Computed values

1. CsSr2F5 [I4/mmm, tetragonal]: rev-vdW-DF2 theoretical E_g 5.66 eV
2. Co4Ga3Ge [P4/mmm, tetragonal], ε = +1% along [110], all other strain components zero: PET-OMat-S (machine-learned potential) lowest optical-branch frequency at the BZ center (negative for an imaginary mode) 67.59 cm⁻¹
3. 1T-titanium disulfide [P-3m1, trigonal], shear strain of +2.25% between the [11-20] and [1-100] directions: rVV10 (remark: without LO-TO splitting) top zone-centre optical mode 349 cm⁻¹
4. LiCdSBr [P3m1]: MS2 theoretical E_g 2.22 eV
5. ZrTe [P-6m2]: DFT-LDA V/N 22.7 Å3/atom [expt.: volume = 23.68 Å³/atom (diffraction)]
6. MgNiO2 [P4/mmm, tetragonal]: PET-OMat-S (machine-learned potential) bulk modulus B_0 164 GPa
7. BaSr2AlO [P4/mmm, tetragonal]: DFT (PBEsol) ΔE_f -1.15 eV atom⁻¹
8. Au3BiSe4 [C2/m], on the lattice of Ag3BiSe4: DFT (PBEsol) theoretical E_g 0.00 eV
9. MgCd2SnO4 [R3m, rhombohedral]: r2SCAN meta-GGA calculated density 5.702 g/cc, mean NN distance 2.124 Å, unit-cell parameter a 3.460 Å, c-axis lattice parameter 36.39 Å, mean Sn-site bond distance (CN = 4) 2.317 Å
10. TiPtNi2 [P4/mmm, tetragonal]: r2SCAN meta-GGA phonon resistivity ρ_ph perpendicular to c at T = 300 K 11.56 uOhm cm, phonon contribution to the c-axis resistivity at 300 K 15.04 uOhm cm, e-ph coupling constant 0.067, electron mean free path λ (300 K) 41.08 nm
11. CsCl-type potassium hydride, biaxial ε_∥ = +1.2%, (001) plane: r2SCAN+D4 lowest optical-branch frequency at the BZ center (negative for an imaginary mode) 424.9 cm⁻¹, average electronic part of the relative permittivity 2.889, static refractive index n(0) averaged over directions 1.700, birefringence (n_e − n_o) -0.004 [expt.: unstrained KH (Fm-3m): refractive index = 1.453 (at 589 nm, 298 K)]
12. YScIn2N4 [P2/m, monoclinic]: DFT (PBEsol) theoretical direct band gap 2.117 eV